Simulation summary

crystal; symmetry; case; theory; remark; result; expt.
tantalum titanium boride TaTiB₂; #166; -; MACE-MPA-0 (machine-learned potential); -; "Voigt–Reuss–Hill shear modulus 136.2 GPa; aggregate Young's modulus Y (VRH) 343.0 GPa; elastic stiffness constant C11 408.6 GPa; elastic stiffness constant C12 128.6 GPa; elastic stiffness constant C13 174.7 GPa; elastic stiffness constant C33 365.1 GPa"; -
gallium indium nitride GaIn₃N₄; #215; -; GGA-PBEsol; doubtful; "Voigt–Reuss–Hill shear modulus 60.14 GPa; aggregate Young's modulus Y (VRH) 158.6 GPa; elastic stiffness constant C11 189.9 GPa; elastic stiffness constant C12 123.4 GPa; elastic stiffness constant C44 89.34 GPa; VRH Poisson's ratio 0.318"; -
ZnIn; C2/m; -; PET-OMAD-S (machine-learned potential); -; "Voigt–Reuss–Hill shear modulus 14.15 GPa; aggregate Young's modulus Y (VRH) 38.93 GPa; VRH Poisson's ratio 0.376; polycrystalline longitudinal elastic wave velocity v_l 3.107 km/s; aggregate shear-wave velocity V_S 1.385 km/s; elastic-constant Debye temperature T_D 170.6 K"; -
In2BP2As; Imm2; -; PET-OMAD-S (machine-learned potential); -; "Voigt–Reuss–Hill shear modulus 41.85 GPa; aggregate Young's modulus Y (VRH) 106.4 GPa; VRH Poisson's ratio 0.272; empirical-model Hv 6.319 GPa; polycrystalline longitudinal elastic wave velocity v_l 5.152 km/s; aggregate shear-wave velocity V_S 2.884 km/s"; -
Sn2SSe; R-3m; on the lattice of Pb2SSe; GGA-PBEsol; -; "Voigt–Reuss–Hill shear modulus 28.26 GPa; aggregate Young's modulus Y (VRH) 68.95 GPa; elastic stiffness constant C11 76.59 GPa; elastic stiffness constant C12 19.41 GPa; elastic stiffness constant C13 27.49 GPa; elastic stiffness constant C33 67.27 GPa"; -
InGa2Sb3; P63mc; -; GGA-PBE; -; "Voigt–Reuss–Hill shear modulus 23.09 GPa; aggregate Young's modulus Y (VRH) 58.34 GPa; elastic stiffness constant C11 72.80 GPa; elastic stiffness constant C12 27.73 GPa; elastic stiffness constant C13 19.77 GPa; elastic stiffness constant C33 89.57 GPa"; -
titanium dioxide-II; #60; -; GGA-PBEsol; -; "Voigt–Reuss–Hill shear modulus 88.05 GPa; aggregate Young's modulus Y (VRH) 233.4 GPa; VRH Poisson's ratio 0.326; polycrystalline longitudinal elastic wave velocity v_l 8.839 km/s; aggregate shear-wave velocity V_S 4.494 km/s"; "TiO2 (P42/mnm): shear modulus = 111.5 GPa (polycrystal, 298 K, density 4250 kg/m3, read from graph), Poisson's ratio = 0.28 (296 K, purity 99.6%, sample density 4.01 g/cm3); TiO2 (rutile, P42/mnm): longitudinal speed of sound = 9.21 km/s (isotropic polycrystalline average), transverse speed of sound = 5.076 km/s (single crystal, 298 K, Hill average from single-crystal constants, Brillouin scattering); TiO2 (tetragonal): Young's modulus = 283 GPa"
Sc₂Co₂N₃Cl₃; #187; -; SevenNet-l3i5 (machine-learned potential); not the ground state; "Voigt–Reuss–Hill shear modulus 19.24 GPa; aggregate Young's modulus Y (VRH) 53.88 GPa; elastic stiffness constant C11 215.3 GPa; elastic stiffness constant C12 169.9 GPa; elastic stiffness constant C13 34.80 GPa; elastic stiffness constant C33 80.63 GPa"; -
Hg₂SeS; #115; -; PET-MAD-S 1.6+D3(BJ) (machine-learned potential); -; "Voigt–Reuss–Hill shear modulus 12.32 GPa; aggregate Young's modulus Y (VRH) 34.28 GPa; elastic stiffness constant C11 75.25 GPa; elastic stiffness constant C12 34.81 GPa; elastic stiffness constant C13 48.48 GPa; elastic stiffness constant C33 59.90 GPa"; -
Re-Ag compound Re₂Ag; #65; -; PET-MAD-S 1.6 (machine-learned potential); doubtful: it relaxed to a cell whose proportions differ from the given one's by over 8%; "Voigt–Reuss–Hill shear modulus 49.30 GPa; aggregate Young's modulus Y (VRH) 139.1 GPa; VRH Poisson's ratio 0.411; polycrystalline longitudinal elastic wave velocity v_l 4.352 km/s; aggregate shear-wave velocity V_S 1.693 km/s; elastic-constant Debye temperature T_D 229.4 K"; -
rutile hafnium oxide; -; -; GGA-PBEsol; -; "Voigt–Reuss–Hill shear modulus 106.6 GPa; aggregate Young's modulus Y (VRH) 276.9 GPa; energy difference ΔE with respect to the Pca21 phase 35.02 meV/atom"; "HfO2 (P21/c): shear modulus = 109.2 GPa (powder, sonic resonance at room temperature); HfO2 (monoclinic, P21/c): Young's modulus = 240 GPa (298 K)"
LiBPbO₄; #82; -; SevenNet-l3i5+D3(BJ) (machine-learned potential); -; "Voigt–Reuss–Hill shear modulus 30.05 GPa; aggregate Young's modulus Y (VRH) 78.97 GPa; elastic stiffness constant C11 120.1 GPa; elastic stiffness constant C12 49.46 GPa; elastic stiffness constant C13 55.93 GPa; elastic stiffness constant C33 82.30 GPa"; -
wurtzite SiGe; -; -; GGA-PBE; -; "Voigt–Reuss–Hill shear modulus 55.04 GPa; aggregate Young's modulus Y (VRH) 132.6 GPa; energy difference ΔE with respect to the P3m1 phase 18.86 meV/atom"; -
Fe-Pt-Ni compound FePtNi₂; #65; -; EAM (force field); -; "Voigt–Reuss–Hill shear modulus 56.98 GPa; aggregate Young's modulus Y (VRH) 155.8 GPa; VRH Poisson's ratio 0.367; polycrystalline longitudinal elastic wave velocity v_l 4.501 km/s; aggregate shear-wave velocity V_S 2.065 km/s; elastic-constant Debye temperature T_D 307.4 K"; -
Sn2SbBr; P-6m2; on the lattice of Sn2SbCl; DFT-LDA; doubtful: differences from other cells or methods may come from unequal k-meshes, smearings or other settings; "Voigt–Reuss–Hill shear modulus 13.35 GPa; aggregate Young's modulus Y (VRH) 37.04 GPa; elastic stiffness constant C11 63.16 GPa; elastic stiffness constant C12 46.77 GPa; elastic stiffness constant C13 53.22 GPa; elastic stiffness constant C33 59.04 GPa"; -
Ba₈Bi₄OH₂; #139; -; MACE-MPA-0 (machine-learned potential); -; "Voigt–Reuss–Hill shear modulus 17.12 GPa; aggregate Young's modulus Y (VRH) 42.52 GPa; elastic stiffness constant C11 55.36 GPa; elastic stiffness constant C12 17.39 GPa; elastic stiffness constant C13 12.20 GPa; elastic stiffness constant C33 53.01 GPa"; -
indium gallium aluminum arsenide InGaAlAs₃; #156; -; GGA-PBEsol; -; "Voigt–Reuss–Hill shear modulus 35.01 GPa; aggregate Young's modulus Y (VRH) 88.97 GPa; elastic stiffness constant C11 116.1 GPa; elastic stiffness constant C12 40.13 GPa; elastic stiffness constant C13 34.90 GPa"; -
magnesium silicon nitride; #160; -; MACE-MPA-0 (machine-learned potential); -; "Voigt–Reuss–Hill shear modulus 61.71 GPa; aggregate Young's modulus Y (VRH) 161.6 GPa; elastic stiffness constant C11 251.0 GPa; elastic stiffness constant C12 83.63 GPa; elastic stiffness constant C13 62.21 GPa; elastic stiffness constant C33 361.5 GPa"; MgSiN2 (Pna21): shear modulus = 113 GPa (powder), Young's modulus = 281 GPa (ceramic)
MgReS4; P2/m; -; PET-OMat-S (machine-learned potential); -; "Voigt–Reuss–Hill shear modulus 42.97 GPa; aggregate Young's modulus Y (VRH) 110.8 GPa"; -
magnesium zinc oxide MgZnO₂; #166; -; MACE-MPA-0+D3(BJ) (machine-learned potential); -; "Voigt–Reuss–Hill shear modulus 84.61 GPa; aggregate Young's modulus Y (VRH) 217.6 GPa; energy difference ΔE with respect to the Pmn21 phase -15.33 meV/atom"; -
GaAlPSb; Pmm2; on the lattice of GaAlAsSb; GGA-PBE; -; "Voigt–Reuss–Hill shear modulus 34.64 GPa; aggregate Young's modulus Y (VRH) 82.09 GPa; VRH Poisson's ratio 0.185; polycrystalline longitudinal elastic wave velocity v_l 4.834 km/s; aggregate shear-wave velocity V_S 3.005 km/s; elastic-constant Debye temperature T_D 328.7 K"; -
barium aluminum tantalate; #123; -; GGA-PBE; -; "Voigt–Reuss–Hill shear modulus 104.3 GPa; aggregate Young's modulus Y (VRH) 255.6 GPa; elastic stiffness constant C11 307.2 GPa; elastic stiffness constant C12 99.99 GPa; elastic stiffness constant C13 99.31 GPa"; -
GeSbSe; #52; -; PET-OMAD-S+D3(BJ) (machine-learned potential); -; "Voigt–Reuss–Hill shear modulus 14.85 GPa; aggregate Young's modulus Y (VRH) 38.68 GPa; VRH Poisson's ratio 0.302; polycrystalline longitudinal elastic wave velocity v_l 3.036 km/s; aggregate shear-wave velocity V_S 1.616 km/s; elastic-constant Debye temperature T_D 180.0 K"; -
hexagonal-diamond Ge; P63/mmc; -; MACE-MPA-0 (machine-learned potential); -; "Voigt–Reuss–Hill shear modulus 47.00 GPa; aggregate Young's modulus Y (VRH) 117.1 GPa; elastic stiffness constant C11 140.9 GPa; elastic stiffness constant C12 49.76 GPa; elastic stiffness constant C13 35.70 GPa; elastic stiffness constant C33 167.8 GPa"; Ge (Fd-3m): shear modulus = 54.6 GPa, Young's modulus = 131.6 GPa (isotropic aggregate from single-crystal data)
HgZnSe2; P63mc; -; r²SCAN; -; "Voigt–Reuss–Hill shear modulus 19.57 GPa; aggregate Young's modulus Y (VRH) 52.55 GPa; elastic stiffness constant C11 78.98 GPa; elastic stiffness constant C12 43.15 GPa; elastic stiffness constant C13 39.08 GPa"; -
Ga2AlP2Sb; P3m1; -; GGA-PBE; -; "Voigt–Reuss–Hill shear modulus 39.09 GPa; aggregate Young's modulus Y (VRH) 97.47 GPa; elastic stiffness constant C11 121.3 GPa; elastic stiffness constant C12 38.67 GPa; elastic stiffness constant C13 30.41 GPa; elastic stiffness constant C33 135.8 GPa"; -
lithium vanadium niobium oxide Li₂VNbO₆; #148; -; PET-OMAD-S (machine-learned potential); -; "Voigt–Reuss–Hill shear modulus 97.18 GPa; aggregate Young's modulus Y (VRH) 238.2 GPa; elastic stiffness constant C11 277.9 GPa; elastic stiffness constant C12 59.78 GPa; elastic stiffness constant C13 90.12 GPa; elastic stiffness constant C33 266.0 GPa"; -
In4S5Se; C2; -; DFT-LDA; -; "Voigt–Reuss–Hill shear modulus 24.42 GPa; aggregate Young's modulus Y (VRH) 66.70 GPa; VRH Poisson's ratio 0.365; polycrystalline longitudinal elastic wave velocity v_l 4.669 km/s; aggregate shear-wave velocity V_S 2.150 km/s"; -
hexagonal cadmium telluride; #186; -; Stillinger-Weber (force field); -; "Voigt–Reuss–Hill shear modulus 19.94 GPa; aggregate Young's modulus Y (VRH) 51.74 GPa; elastic stiffness constant C11 70.51 GPa; elastic stiffness constant C12 30.29 GPa; elastic stiffness constant C13 26.90 GPa; elastic stiffness constant C33 74.01 GPa"; CdTe (F-43m): shear modulus = 14.2 GPa, Young's modulus = 38.4 GPa
Ti-V-Co compound TiVCo₂; #25; -; SevenNet-0 (machine-learned potential); -; "Voigt–Reuss–Hill shear modulus 32.52 GPa; aggregate Young's modulus Y (VRH) 91.20 GPa; VRH Poisson's ratio 0.402; polycrystalline longitudinal elastic wave velocity v_l 5.254 km/s; aggregate shear-wave velocity V_S 2.126 km/s; elastic-constant Debye temperature T_D 308.8 K"; -
SnSi₅C₆; #157; -; PET-OMat-S (machine-learned potential); -; "Voigt–Reuss–Hill shear modulus 158.9 GPa; aggregate Young's modulus Y (VRH) 373.5 GPa; elastic stiffness constant C11 425.2 GPa; elastic stiffness constant C12 98.94 GPa; elastic stiffness constant C13 51.82 GPa; elastic stiffness constant C33 469.8 GPa"; -
cubic Laves phase ScAl₂; -; -; GGA-PBEsol; -; "Voigt–Reuss–Hill shear modulus 73.63 GPa; aggregate Young's modulus Y (VRH) 174.6 GPa; elastic stiffness constant C11 199.2 GPa; elastic stiffness constant C12 39.30 GPa; elastic stiffness constant C44 69.68 GPa; VRH Poisson's ratio 0.186"; -